Formula & Space group & Case & Method & Result & measured \\
\hline
Sc2Fe3Al & P6_3/mmc & - & r²SCAN & maximum local magnetic moment 2.42 Bohr magnetons; saturation magnetisation μ_0M_s 0.00 T; magnitude of the spin polarisation P at the Fermi energy 0.00 %; min(E_non-FM) − EFM -22 meV per magnetic atom & - \\
Gd2CoAl4Ge2 & I4/mmm & - & r²SCAN & ρ_calc 6.24 g/cc; formation energy with respect to competing phases -54 meV/atom; energy of cohesion 4.54 eV/atom; DOS at the Fermi level 0.22 per eV per atom & - \\
Ca4Sb2Te & I-42d & - & HSE & calculated VBM–CBM gap 1.89 eV & - \\
Ti6ON2 & Pnnm & - & r²SCAN & V/N 12.2 Å3/atom & - \\
CuCdVO4 & Cmcm & - & GGA-PBEsol & calculated minimum vertical gap between the valence and conduction bands 1.19 eV & - \\
CuAu-ordered Ga0.5Al0.5As & P-4m2 & - & HSEsol & formation energy -0.52 eV/atom & - \\
Sc2S & P4/nmm & (110) surface & GGA-PBEsol & vacuum work function 3.17 eV & - \\
SrMg2Pt & Cmcm & - & r²SCAN+rVV10 & total magnetic moment per atom 0.00 Bohr magnetons per atom & - \\
Ti2AuBe2 & P4/mbm & - & r²SCAN & calculated VBM–CBM gap 0.00 eV & - \\
La2CrO6 & C2/c & - & HSE & calculated VBM–CBM gap 3.54 eV & band gap 2.39 eV (powder, diffuse reflectance absorption edge) \\
CaGa2As2 & R-3m & - & r²SCAN & total magnetic moment per atom 0.00 Bohr magnetons per atom & - \\
CaHf15Ti16Al16 & P-3m1 & - & r²SCAN & formation energy -0.30 eV/atom & - \\
CsMgBr3 & P6_3/mmc & (11-20) facet & r²SCAN+rVV10 & specific surface energy 0.25 J m-2 & - \\
Hf2TcIr & Fm-3m & - & r²SCAN & V/N 17.1 Å3/atom & - \\
Ca6RuO8 & Fm-3m & - & r²SCAN & calculated VBM–CBM gap 0.49 eV & - \\
Ag2PbSe2S & Cmc2_1 & - & HSE & calculated minimum vertical gap between the valence and conduction bands 0.08 eV & - \\